Calculated properties

crystal & symmetry & system & method & remark & result & expt. \\
\hline
tetragonal ordered Hf0.5Ti0.5N & P4/nmm, no. 129 & - & PBEsol & - & density of electronic states g(E) within roughly 0.2 eV on either side of the Fermi level 0.381 states/eV per atom; G_Hill 175.7 GPa; E_VRH 434.8 GPa; C11 512.2 GPa; C12 231.1 GPa; C13 105.8 GPa & - \\
alpha-magnesium antimonide & - & at 1 GPa & PBE+D4 & doubtful: the cell isn't fully relaxed & theoretical minimum direct band gap 1.123 eV & - \\
trigonal AlBNP & P3m1, no. 156 & - & PBEsol & - & crystallographic density Dx 3.006 g/cm³; average nearest-neighbor distance 1.766 Å; unit cell dimension a 3.155 Å; c lattice constant 5.305 Å; avg. NN distance at the Al site (3 neighbors) 1.905 Å & - \\
Li & Im-3m & started as bcc & PBE & - & mean atomic volume 20 Å³ per atom & volume 21.61 Å³/atom (293 K, diffraction) \\
face-centered tetragonal indium & - & +2.4% uniaxial strain along [100] & MACE-MPA-0 (machine-learned potential) & - & mean atomic volume 27 Å³ per atom & unstrained In (I4/mmm): volume 25.49 Å³/atom (diffraction) \\
KScO2 & R-3m & - & LAK & doubtful: it includes the strain energy of another functional's geometry & formation energy per atom -3.1 eV per atom & - \\
cubic zinc(II) selenide & - & -1.5% biaxial strain in the (001) plane & HSE06@PBE & - & theoretical minimum direct band gap 2.382 eV & unstrained ZnSe (F-43m): band gap 2.8 eV (0 K) \\
CsCl-type PdMg & - & - & WC & - & mean atomic volume 16 Å³ per atom & volume 15.19 Å³/atom (diffraction) \\
luzonite Al0.25Ga0.75As & P-43m, no. 215 & - & GFN1-xTB (tight binding) & - & enthalpy of mixing ΔH_mix from the F-43m end members GaAs and AlAs -22.85 meV atom⁻¹ & - \\
wurtzite zinc(II) oxide & - & - & PBEsol & - & bulk modulus B0 146 GPa & bulk modulus 139.4 GPa (wurtzite) \\
antifluorite Li2S & Fm-3m & +3% biaxial strain in the (110) plane & PBEsol & without LO-TO splitting & highest phonon wavenumber at q = 0 (without LO–TO splitting) 377 cm⁻¹ & unstrained Li2S (Fm-3m): highest zone-centre phonon 373 cm⁻¹ (powder, Raman spectroscopy) \\
cubic CdY & Pm-3m, no. 221 & - & LDA & - & mean atomic volume 24 Å³ per atom & volume 25.72 Å³/atom (diffraction) \\
B2 MgAu & Pm-3m & -2.4% uniaxial strain along [001], other dimensions held & vdW-DF-cx & - & density of electronic states g(E) within roughly 0.2 eV on either side of the Fermi level 0.270 states/eV per atom; mean Fermi speed 13.14 10⁵ m/s; direction-averaged Drude plasma frequency 8.902 eV; ωp (basal plane) 8.925 eV; ħω_p,c 8.856 eV; ρ × λ (directional average) 8.617 10⁻¹⁶ Ω m² & - \\
tetragonal ordered CaMo0.5W0.5O4 & I-4, no. 82 & - & PBE & - & formation energy per atom -2.6 eV per atom & - \\
WVN2 & P-6m2 & - & PBEsol & - & lowest optical phonon frequency at Γ (imaginary shown as negative) 212.7 cm⁻¹; basal-plane resistivity due to electron-phonon scattering at 300 K 14.37 uOhm cm; c-axis ρe-ph at 300 K 10.98 uOhm cm; total EPC strength λ 0.403; electron mean free path λ (300 K) 6.882 nm & - \\
B2 rhodium aluminide & - & - & r2SCAN & - & density of electronic states g(E) within roughly 0.2 eV on either side of the Fermi level 0.254 states/eV per atom; mean Fermi speed 5.997 10⁵ m/s & - \\
TiTa2Al & P4/mmm & - & r2SCAN & - & lowest optical phonon frequency at Γ (imaginary shown as negative) 112.7 cm⁻¹ & - \\
InAlPAs & Pmm2 & -1% biaxial strain in the (001) plane & PBEsol & - & unit cell dimension a 4.025 Å; b-axis lattice constant 4.051 Å; c lattice constant 5.831 Å; crystallographic density Dx 4.327 g/cm³; average nearest-neighbor distance 2.442 Å; shortest center-to-vertex distance in the Al coordination polyhedron 2.390 Å & - \\
CuAg3Br4 & Pm-3m & - & GFN1-xTB (tight binding) & - & mean atomic volume 24 Å³ per atom & - \\
SnS2 & I-42d & - & PBEsol & - & hole effective mass mh* harmonically averaged over directions 0.560 m₀ & - \\
hexagonal RhRu3 & P-6m2, no. 187 & - & r2SCAN & - & basal-plane ρλ 4.854 10⁻¹⁶ Ω m²; c-axis resistivity–mean free path product 7.671 10⁻¹⁶ Ω m² & - \\
lonsdaleite silicon & - & - & PET-OMAD-S (machine-learned potential) & without LO-TO splitting & highest phonon wavenumber at q = 0 (without LO–TO splitting) 500 cm⁻¹ & highest zone-centre phonon 516 cm⁻¹ (4-layer polytype, powder, Raman at room temperature) \\
YScSb2 & P4/mmm & - & PET-OMAD-S (machine-learned potential) & - & bulk modulus B0 65 GPa & - \\
trigonal Al3Ru2Ni & P-3m1, no. 164 & - & PBEsol & - & crystallographic density Dx 7.465 g/cm³; average nearest-neighbor distance 2.517 Å; unit cell dimension a 4.160 Å; c lattice constant 5.072 Å; Ru–neighbour distance averaged over the 8 closest atoms 2.543 Å; Ni–neighbour distance averaged over the 8 closest atoms 2.546 Å & - \\